Simulation summary

* CaMn$_{2}$Te$_{4}$Tl$_{2}$ [C2/m, no. 12]: r²SCANh calculated band-gap energy 2.06 eV
* Al$_{2}$BaO$_{8}$Zr$_{2}$ [P-3, no. 147]: HSEsol calculated band-gap energy 5.71 eV
* As$_{2}$Cu$_{2}$GaHf$_{2}$Si [P-4m2, no. 115]: HSE06 calculated band-gap energy 0.00 eV
* In2Al2SeS3 [C2/m], C2/m order with 40% unlike pairs: PBEsol calculated band-gap energy 0.00 eV
* Pt2Al3 [P-3m1], -1.2% uniaxial strain along [0001]: HSE06 calculated band-gap energy 0.00 eV
* bixbyite indium oxide [Ia-3, no. 206], +0.75% biaxial strain in the (111) plane: HSE06 calculated band-gap energy 2.52 eV [lab value: unstrained In2O3 (cubic bixbyite, Ia-3): band gap 2.7 eV (single crystal, photoemission)]
* YCo2Al2 [I4/mmm]: PBEsol calculated band-gap energy 0.00 eV
* PtS$_{3}$SeTi [Pm, no. 6]: rev-vdW-DF2 calculated band-gap energy 0.27 eV
* C$_{14}$H$_{12}$Cl$_{6}$Si$_{2}$ [P-1, no. 2], at 1 GPa: DD-PBE0 calculated band-gap energy 6.54 eV
* Al$_{5}$NbPtRu$_{5}$ [I-4m2, no. 119]: PBEsol+DMFT calculated band-gap energy 0.00 eV
* AsSeTa [P4/nmm, no. 129]: HSE06 calculated band-gap energy 0.00 eV
* AuCuSn [I4/mmm, no. 139], +3% biaxial strain in the (001) plane, other dimensions held: HSE06 calculated band-gap energy 0.00 eV
* C$_{4}$H$_{7}$I$_{2}$NS$_{2}$ [Cc, no. 9]: HSE06+D3(BJ) calculated band-gap energy 3.30 eV
* HgNi$_{2}$Ta [P4/mmm, no. 123]: HSE06 calculated band-gap energy 0.00 eV
* Ag$_{3}$CuS$_{8}$Si$_{2}$Zn$_{2}$ [P1, no. 1]: WC calculated band-gap energy 1.41 eV
* PtS$_{2}$Se$_{2}$Ti [P-3m1, no. 164], -1.5% biaxial strain in the (11-20) plane: B3LYP calculated band-gap energy 0.55 eV
* AlNiPdTi [P-6m2, no. 187]: HSE06 calculated band-gap energy 0.00 eV
* Pt$_{2}$S$_{2}$Se$_{4}$Ti [Cm, no. 8]: M06-SX calculated band-gap energy 1.27 eV
* MnSbS2Br [C2/m], -3% biaxial strain in the (001) plane: LDA calculated band-gap energy 0.22 eV
* Mg$_{3}$O$_{8}$Si$_{2}$Sn [C2/m, no. 12], +2% biaxial strain in the (100) plane, other dimensions held: GW (G0W0@HSE06) calculated band-gap energy 4.32 eV
* C$_{4}$H$_{8}$N$_{10}$O$_{8}$ [P-1, no. 2], +3% biaxial strain in the (001) plane, other dimensions held: r²SCAN calculated band-gap energy 2.91 eV
* Mo3Te4 [R-3]: HSE06 calculated band-gap energy 0.00 eV [lab value: band gap 0 eV (hR15, a metal, no gap)]
* Cd$_{3}$Cu$_{2}$Sn [Cmmm, no. 65]: PBEsol calculated band-gap energy 0.00 eV
* Mg$_{5}$Se$_{3}$Te$_{3}$Zn [P3m1, no. 156], +0.75% biaxial strain in the (11-20) plane: TPSSh calculated band-gap energy 2.42 eV
* ordered Zr$_{0.5}$Ti$_{0.5}$Te$_{2}$ [P2/m, no. 10], -1.2% biaxial strain in the (100) plane: HSE06+D3(BJ) calculated band-gap energy 0.00 eV
* Al$_{5}$Co$_{2}$Ir$_{2}$Ni [P1, no. 1], P1 order: HSE06 calculated band-gap energy 0.00 eV
* theta-Al2Cu [I4/mcm], +2.4% biaxial strain in the (100) plane, other dimensions held: BEEF-vdW calculated band-gap energy 0.00 eV [lab value: unstrained Al2Cu (Al2Cu type, I4/mcm): band gap 0 eV (a metal, no gap)]
* Ba$_{2}$Ca$_{2}$CuZn [Pm, no. 6], on the lattice of Ba2Ca2ZnCd: LDA (remark: doubtful: it relaxed to a cell whose proportions differ from the given one's by over 8%) calculated band-gap energy 0.00 eV
* Ni3In2Se2 [R-3m], +1% uniaxial strain along [1-100]: LDA calculated band-gap energy 0.00 eV
* SnPb2Si13 [P-42m], +2.4% biaxial strain in the (001) plane, other dimensions held: M06-SX calculated band-gap energy 0.30 eV
* wolframite-type scandium tantalate [P2/c, no. 13], +1.2% uniaxial strain along [010]: PBEsol calculated band-gap energy 4.05 eV
* ordered Cd$_{0.8}$Zn$_{0.2}$Se [I-4, no. 82], -3.6% biaxial strain in the (001) plane: GLLB-SC calculated band-gap energy 1.40 eV